Computed values

* PbZn3Te4 (R3m): GGA-PBEsol volume per atom 31.5 Å^3/atom
* In2Si2O7 (C2/m): r²SCAN+D3(BJ) volume per atom 11.9 Å^3/atom [expt.: volume = 11.89 Å³/atom (300 K, diffraction)]
* LaSb₂O₄I (#123): MACE-MPA-0 (machine-learned potential) volume per atom 18.8 Å^3/atom
* RuAl₅ (#10): MS-PBEl volume per atom 15.2 Å^3/atom
* K₂CdBrCl₃ (#8): PET-OMAD-S (machine-learned potential) volume per atom 28.4 Å^3/atom
* Zr₃Ir₂RhAl₃ (#189): DFT-LDA volume per atom 16.6 Å^3/atom
* CaIrGaMg (R3m): optB88-vdW volume per atom 22.1 Å^3/atom
* Cs3Ag2Cl2Br3 (I4/mmm): r²SCAN volume per atom 37.4 Å^3/atom